DFT results

With PBEsol+U, we obtain for Sr₃Cr₂O₈ [R3̄m] (remark: on the crystal relaxed again in that, with a U of 2.8 eV on Cr) an electronic permittivity of 5.52. With revPBE+D3, we obtain for stephanite (Ag₅SbS₄) a formation energy of -0.11 eV per atom. With BLYP, we obtain for khatyrkite (copper dialuminide) a formation energy of -0.18 eV per atom. When it is measured, the formation enthalpy is -9.75 kcal/mol (298 K). With r2SCAN+D4, we obtain for C15 NbCr₂ an isotropic shear modulus of 63.9 GPa, an isotropic Young's modulus of 177 GPa, an isotropic Poisson's ratio of 0.381, an elastic constant C11 of 314 GPa, an elastic constant C12 of 212 GPa and an elastic constant C13 of 212 GPa. Experimentally, it has a shear modulus of 79.6 GPa (experiment quoted from Chu et al. 1995), a Young's modulus of 220 GPa (Laves) and a Poisson's ratio of 0.34 (experiment quoted from Chu et al. 1995). With BEEF-vdW, with its ensemble's spread, we obtain for tongbaite (chrome carbide) a formation energy of -0.07 eV per atom. When it is measured, the formation enthalpy is -21.008 kcal/mol (298 K). Calculations on beta-selenium tetrachloride with r2SCAN+D4 yield a volume of 27.1 Å³ per atom. Experiment gives it a volume of 27.18 Å³/atom (diffraction). Calculations on scheelite-type barium tungstate [I4₁/a] with B3LYP (remark: of the electrons alone, at long wavelengths) yield a refractive index of 1.75 and a birefringence of 0.00522. Measurements on BaWO4 (I41/a) find a refractive index of 1.84. With vdW-DF2, we obtain for hexagonal hafnium diboride an elastic constant C33 of 392 GPa, an elastic constant C44 of 225 GPa and an elastic constant C66 of 235 GPa. Calculations on Ba₂CuTeO₆ [C2/m] with r2SCAN+rVV10 (remark: without LO-TO splitting) yield a highest zone-center phonon frequency of 707 cm⁻¹. With optB88-vdW, we obtain for rock-salt CaSe [Fm-3m] a formation energy of -2.18 eV per atom. When it is measured, the formation enthalpy is -368.2 kJ/mol, or -1.908 eV/atom (single crystal, 298 K). With vdW-DF-cx, we obtain for heazlewoodite (nickel subsulfide) a volume of 13.0 Å³ per atom. Experimentally, Ni3S2 (R32) has a volume of 13.60 Å³/atom (diffraction). Calculations on NaLuS2 [R-3m] with DFT-HSE06 yield a theoretical band gap of 3.33 eV. With PET-MAD, harmonic, on a structure that the potential relaxed and DFT didn't, we obtain for magnesium aluminate spinel (remark: without LO-TO splitting) a highest zone-center phonon frequency of 767 cm⁻¹. Measurements on MgAl2O4 (Fd-3m) find a highest zone-centre phonon of 768 cm⁻¹ (cubic spinel, single crystal, confocal Raman). With RPBE, we obtain for K2SO4 [Pnma] (remark: the highest polar mode's) a TO phonon at Γ of 1076 cm⁻¹. Calculations on BaMgF4 [Cmc21] with PBE0 yield a formation energy of -3.88 eV per atom. With BEEF-vdW, we obtain for Ca4GdO(BO3)3 [Cm] a lattice constant a of 8.170 Å, a lattice constant b of 16.235 Å, a lattice constant c of 3.596 Å and a cell angle β of 101.27 degrees. In experiments on it, a = 8.105, b = 16.032, c = 3.56 Å (295 K, powder XRD, on the paper's own axes). Calculations on green phase Y211 with DFT (LDA) (remark: in its own antiferromagnetic order) yield a net magnetic moment of 0.00 μB per atom. With HISS, we obtain for NaB15 [Imma] (on the r2SCAN structure) a theoretical least direct gap of 0.80 eV. With LAK, we obtain for rocksalt potassium bromide [Fm3̄m] a volume of 35.1 Å³ per atom. As measured, KBr (Fm-3m) has a volume of 35.94 Å³/atom (diffraction). With DFT-HSE06, we obtain for åkermanite (dicalcium magnesium disilicate) an isotropic shear modulus of 36.5 GPa, an isotropic Young's modulus of 97.0 GPa, an isotropic Poisson's ratio of 0.327, an elastic constant C11 of 152 GPa, an elastic constant C12 of 90.7 GPa and an elastic constant C13 of 50.4 GPa. Experiment gives Ca2MgSi2O7 (P-421m) a C11 of 175 GPa (295 K, piezoelectric resonance) and a C13 of 66 GPa (295 K, piezoelectric resonance). Calculations on calcite-type cobalt carbonate with revPBE yield a volume of 9.9 Å³ per atom. When it is measured, the volume is 9.37 Å³/atom (diffraction). Calculations on cubic boron arsenide [F4̄3m] with PBE+D3 yield a TO phonon at Γ of 698 cm⁻¹. When BAs (F-43m) is measured, the zone-centre TO phonon is 695 cm⁻¹ (zinc blende, Raman scattering). Calculations on tetragonal rutile tin dioxide with HSEsol (remark: the highest of several in any direction) yield a LO phonon at Γ of 770 cm⁻¹. With B3LYP, we obtain for KAsSe₂ [Cc] a formation energy of -0.72 eV per atom.